DFT results

| Compound | Space group | System | Theory | Remark | Mean atomic volume [Å³/atom] | expt. |
|---|---|---|---|---|---|---|
| hexagonal VSn₂ | P6₄22, No. 181 | - | SevenNet-l3i5 (machine-learned potential) | - | 20.7 | VSn2 (Fddd): volume 20.24 Å³/atom (diffraction) |
| CSe2 | Pnma | - | r2SCAN+D3(BJ) | - | 29.2 | - |
| trigonal NiTi | P3̄, No. 147 | -2% biaxial strain in the (0001) plane | PET-OMAD-S (machine-learned potential) | - | 12.9 | unstrained NiTi (P-3): volume 13.66 Å³/atom (diffraction) |
| hexagonal NpBr₃ (neptunium tribromide) | P6₃/m, No. 176 | +1.6% biaxial strain in the (0001) plane | CHGNet 0.3.0 (machine-learned potential) | doubtful: it relaxed to a cell whose proportions differ from the given one's by over 8% | 33.3 | unstrained NpBr3 (P63/m): volume 29.73 Å³/atom (diffraction) |
| monoclinic V₃SnO₈ | P2, No. 3 | - | GGA-PBEsol | - | 10.2 | - |
| tetragonal Fe₇Pt₂Co₅ | P4/mmm, No. 123 | - | PET-OMat-S (machine-learned potential) | - | 12.2 | - |
| zircon-type hafnium silicate | - | +0.5% biaxial strain in the (001) plane | r2SCAN-L | - | 10.8 | unstrained HfSiO4 (I41/amd): volume 10.73 Å³/atom (diffraction) |
| tetragonal BaLaTi₂N₅ | P4/mmm, No. 123 | - | PET-OMat-S (machine-learned potential) | - | 14.5 | - |
| orthorhombic NbW | Amm2, No. 38 | -0.8% uniaxial strain along [001] | r²SCAN | - | 16.8 | - |
| orthorhombic CaYCo₂Al | Imm2, No. 44 | - | MACE-MPA-0 (machine-learned potential) | - | 18.9 | - |
| Sc2NiGaO6 | R3 | - | CHGNet 0.3.0 (machine-learned potential) | - | 10.9 | - |
| tetragonal Y₂Fe₂O₅ | P4₂/m, No. 84 | - | PET-OMat-S (machine-learned potential) | - | 12.8 | - |
| monoclinic TiNb₄ | C2/m, No. 12 | -0.8% uniaxial strain along [100] | r2SCAN+rVV10 | - | 17.6 | - |
| cubic Sc₃InO | Pm3̄m, No. 221 | +1.5% uniaxial strain along [111] | LAK | - | 18.4 | - |
| SrRuO3 | I4/mcm | at 4.5 GPa | GGA-PBEsol | - | 11.6 | SrRuO3 (Pnma) at ambient pressure: volume 12.08 Å³/atom (diffraction) |
| tetragonal Au₄Zn₂Al | I4/mmm, No. 139 | +2.4% biaxial strain in the (001) plane | r²SCAN | - | 17.1 | - |